Compound  Symmetry  System  Theory  Remark  Result  experiment
Ca6NiAu7  #148  -  GGA-PBE  -  cell parameter a 13.83 Å; unit-cell parameter c 5.839 Å  -
Hf5TaN6  #10  -  GGA-PBEsol  -  calculated density 14.35 g/cm3; avg. NN distance r_NN 2.226 Å; cell parameter a 5.479 Å; unit-cell edge length b 3.158 Å; unit-cell parameter c 7.742 Å; lattice parameter β (conventional cell) 90.01 deg  -
L12 Fe3Pd  Pm-3m  -  vdW-DF-cx  -  average volume per atom 12 Å³/atom  volume 13.91 Å³/atom (diffraction)
Co2Pt2GeSi3  Pm  -  GGA-PBEsol  -  density of states N(E) averaged over approximately E_F ± 0.2 eV 0.193 states/eV per atom  -
WMoS4  #164  +1.5% biaxial strain parallel to (0001)  GGA-PBE  -  theoretical direct gap E_g,dir 1.363 eV  unstrained WMoS4 (alloy, P63/mmc): smallest direct gap 1.85 eV (photoluminescence)
B2NP  P-6m2  -  GFN1-xTB (tight binding)  doubtful: it relaxed to a cell whose proportions differ from the given one's by over 8%; without LO-TO splitting  maximum zone-center phonon frequency (no LO-TO splitting) 1357 cm^-1  -
Cd5S4Se  #8  +3% biaxial strain parallel to (010), zero out-of-plane strain  GGA-PBEsol  -  directionally averaged hole effective mass (harmonic mean) 0.231 m0; elastic strain energy 16.54 meV per atom; mean biaxial stress (tension positive) 3.542 GPa  -
MnGa4  #229  +3.6% biaxial strain parallel to (001)  r²SCAN  -  density of states N(E) averaged over approximately E_F ± 0.4 eV 0.254 states/eV per atom; highest spin moment of any atom 2.020 μB  unstrained MnGa4 (cubic PtHg4 type, Im-3m): ordered moment 0.8 μB (for Mn, 1.5 K, neutron powder diffraction)